Computed values

GdScO3 (Pmm2, No. 25); MACE-MPA-0 (machine-learned potential) (remark: without LO-TO splitting); ω_max(Γ) 566 cm⁻¹ [measured: GdScO3 (Pnma): highest zone-centre phonon = 669 cm⁻¹ (single crystal, polarized Raman scattering at room temperature)]
ordered Hg0.5Cd0.5Se0.5Te0.5 (Pmm2, No. 25), -4.5% isotropic strain within the (010) plane; PBEsol+D3(BJ); E(ε) − E(0) 25.47 meV/atom; average in-plane stress (tensile positive) -2.896 GPa
Fe2CoPt (Pmm2, No. 25), +0.8% isotropic strain within the (001) plane; GGA-PBE; volume 12.8 Å3/atom
MgCdZn2O4 (Cm), -1.5% uniaxial strain along [010]; PET-OMat-S (machine-learned potential); E(ε) − E(0) 1.005 meV/atom; axial stress under uniaxial loading (tensile positive) -1.591 GPa
ordered LiAlSi0.5Ge1.5O6 (P1, No. 1), uniaxially strained by +1.6% along [100], zero transverse strain; HSE06@PBE; calculated minimum direct band gap 5.463 eV
CuZn (R-3m, No. 166); SevenNet-l3i5 (machine-learned potential); volume 13.2 Å3/atom [measured: CuZn (Pm-3m): volume = 12.77 Å³/atom (diffraction)]
Cs2PbGeI6 (Fm-3m, No. 225); r²SCAN; lowest zone-centre optic mode frequency (negative when imaginary) -28.84 cm⁻¹
La3In4Cl (I4/mcm, No. 140), -4.5% isotropic strain within the (100) plane; PET-OMat-S (machine-learned potential); volume 26.8 Å3/atom
Nb2WCN2 (Ima2); LDA (remark: doubtful: it includes the strain energy of another functional's geometry); total energy with respect to the Amm2-ordered phase 5.433 meV/atom
PtMoTe4 (P-3m1, No. 164); rev-vdW-DF2; volume 25.6 Å3/atom
W3MoO12 (P4); r²SCAN (remark: doubtful: it includes the strain energy of another functional's geometry); formation enthalpy -2.22 eV/atom
MgZn2O3 (P3m1, No. 156), +3% isotropic strain within the (10-10) plane; PET-OMat-S+D3(BJ) (machine-learned potential); volume 12.4 Å3/atom
SiMo4Ge7 (Pm), +0.5% biaxial strain in the (001) plane; GGA-PBE; mean density of states in a window of roughly ±0.4 eV centred on EF 0.149 states/eV per atom; E(ε) − E(0) 0.795 meV/atom; average in-plane stress (tensile positive) 1.634 GPa
ordered Ba0.5Sr0.5HfO3 (Fm-3m, No. 225); SevenNet-l3i5 (machine-learned potential); volume 14.5 Å3/atom
Y2CrMnO6 (P-6m2, No. 187), -2.4% isotropic strain within the (10-10) plane; GGA-PBE; total magnetic moment per atom 0.70 μ_B/atom
FeCu (I41/amd, No. 141); MACE-MPA-0 (machine-learned potential); lowest zone-centre optic mode frequency (negative when imaginary) 150.5 cm⁻¹